Simulation summary

fcc ruthenium | GGA-PBE | atomic volume 13.9 Å3/atom [observed: Ru (P63/mmc): volume = 13.57 Å³/atom (diffraction)]
rhombohedral InGaO3 (No. 155), neutral In vacancy defect, 40-atom cell, from the pure elements | MACE-MPA-0+D3(BJ) (machine-learned potential) | ΔEf 7.47 eV
triclinic ordered WS0.5Se1.5 (No. 2), neutral Se vacancy defect (site 3 of 3), 24-atom cell | r2SCAN+D3(BJ) | average outward displacement of the defect's nearest neighbors -0.070 Å | largest displacement of a host atom 0.093 Å
NiO (Fm-3m), (001) surface, 12.3 Å film | GGA-PBE (remark: doubtful) | theoretical band gap 0.00 eV [observed: bulk NiO (rocksalt (cubic), Fm-3m): band gap = 4.3 eV]